Simulation summary

When a neutral O vacancy (4-fold site) in SnSiO4 [Cmmm] (24-atom cell) is calculated with DFT-r2SCAN (remark: doubtful: a label or description may not fit the structure that was computed), the mean outward shift of the defect site's first shell of neighbours is -0.208 Å and the largest shift of a host atom is 0.815 Å.

We ran r2SCAN+rVV10 on an Ag-for-Cu substitution (AgCu) in CFTS [Fmm2] (1/8 substitution) and found that its theoretical widest gap near the Fermi level is 0.511 eV and its theoretical gap between filled and empty levels is 0.511 eV. Experimentally, undoped Cu2FeSnS4 (tetragonal stannite, I-42m) has a band gap of 1.32 eV (powder, UV-Vis-NIR absorption).

When a Br-for-Te substitution (Br_Te) (site 2 of 3) in VMoSTe₃ [P3m1] (1/12 substitution) is calculated with rVV10, the substitution energy is -1.04 eV.

We ran DFT-PBEsol on NbMoS₄ [Cm] (remark: doubtful) and found that its density of states within about 0.4 eV of the Fermi level is 0.433 states/eV per atom.

When KNaF₂ [R3̄m] is calculated with SevenNet-l3i5 (machine-learned potential), the formation energy is -2.74 eV/atom.

We ran HSE06@PBE on SnGeO₄ [Pmmm] and found that its theoretical band gap is 2.50 eV.

When SnGe4Si [P3m1] is calculated with DFT-PBE, the elastic constant C44 is 35.54 GPa, the Poisson's ratio (Hill average) is 0.222, the Vickers hardness (empirical estimate) is 5.817 GPa, the longitudinal speed of sound in a polycrystal is 4.752 km/s, the transverse speed of sound in a polycrystal is 2.842 km/s and the elastic Debye temperature is 318.6 K.

When the (010) surface of TiNbGe2 [Cmmm] (9.4 Å film) is calculated with RPBE, the work function is 3.36 eV.